compound; space group; case; functional; remark; formation energy [eV/atom]; observed
trigonal Hg3SSeTe; P3m1; -; revPBE+D3(BJ); doubtful: it includes the strain energy of another functional's geometry; -0.1; -
trigonal CuAgIrRu; P3m1; -; MACE-MPA-0 (machine-learned potential); -; 0.2; -
rhombohedral OsNbLi2N6; R-3; -; DFT (PBE); doubtful: it includes the strain energy of another functional's geometry; 0.3; -
Nb3VO8; Cmmm; -; DFT-LDA; doubtful; -3.0; -
tetragonal TiZrC2; P4/mmm; -; SevenNet-l3i5 (machine-learned potential); -; -0.8; -
Cr6RuPdN2; P4/mmm; -; DFT (PBEsol); doubtful: it includes the strain energy of another functional's geometry; -0.3; -
tetragonal Ta2Te5; I4/mmm; -; DFT-LDA; -; 0.3; -
hexagonal copper(II) selenide (CuSe); P63/mmc; starting prototype: NiAs; PBE+D4; doubtful: it includes the strain energy of another functional's geometry; -0.1; CuSe (α, P63/mmc): formation enthalpy -39.5 kJ/mol (298.15 K, direct synthesis calorimetry)
orthorhombic CdMgF4; Cmmm; -; DFT (PBE); -; -2.8; -
monoclinic Sn2GeSi3N8; Pm; -; DFT (PBE); doubtful: it includes the strain energy of another functional's geometry; -0.3; -
tetragonal CrAuSr2O4; P4/mmm; -; DFT (PBEsol); not the ground state; -1.8; -
tetragonal Zr2CaBaO6; P4/mmm; -; MACE-MPA-0+D3(BJ) (machine-learned potential); -; -3.4; -
monoclinic Li5In3O4; C2/m; -; MACE-MPA-0 (machine-learned potential); doubtful: it relaxed to a cell whose proportions differ from the given one's by over 8%; -1.3; -
GaAl6; C2/m; -; revPBE+D3(BJ); doubtful: it includes the strain energy of another functional's geometry; 0.0; -
tetragonal Ge2ZrTiO6; I4mm; -; WC; -; -2.4; -
orthorhombic NbHf2Se6; Immm; -; DFT (PBEsol); doubtful: it includes the strain energy of another functional's geometry; -0.8; -
Cu2MgSiSe4; P-3m1; -; r2SCAN meta-GGA; doubtful: it includes the strain energy of another functional's geometry; -0.3; -
MnVC2; Amm2; -; PET-OMat-S (machine-learned potential); -; 0.2; -
trigonal Cd3SeTe2; P3m1; P3m1-ordered, unlike-pair fraction 17%; DFT (PBEsol); -; -0.4; -
tetragonal scandium arsenate (ScAsO4); I-4; -; SevenNet-l3i5 (machine-learned potential); -; -2.2; -
monoclinic CrMoSb4; P2/m; -; DFT (PBEsol); -; 0.1; -
pyrite-type germanium dioxide; -; -; MS2; doubtful: it includes the strain energy of another functional's geometry; -1.5; GeO2 (P3121): formation enthalpy -550 kJ/mol (298 K, thermochemical tables)
monoclinic NbTa2C3; C2/m; -; PET-OMat-S (machine-learned potential); -; -0.6; -
orthorhombic GaIn3PSb3; Pmm2; -; DFT (PBE); -; -0.1; -
ScAlN2; C2/m; -; PET-OMAD-S (machine-learned potential); -; -1.6; -
rhombohedral BiSbSTe2; R3m; -; PBEsol+D3(BJ); doubtful: it includes the strain energy of another functional's geometry; 0.0; -
rhombohedral GaSbSeTe2; R3m; -; PBE+D3(BJ); -; -0.2; -
hexagonal SnKP; P63mc; -; r2SCAN meta-GGA; -; -0.5; -
orthorhombic NbMoS4; Cmmm; -; DFT (PBE); -; -0.8; -
ZnVAsO6; Cm; -; revTPSS; doubtful: it includes the strain energy of another functional's geometry; -1.6; -
trigonal Ga3InN4; P3m1; -; DFT (PBE); -; -0.2; -
trigonal Sn3Si3C4Ge2; P3m1; -; DFT-LDA; doubtful: it includes the strain energy of another functional's geometry; 0.5; -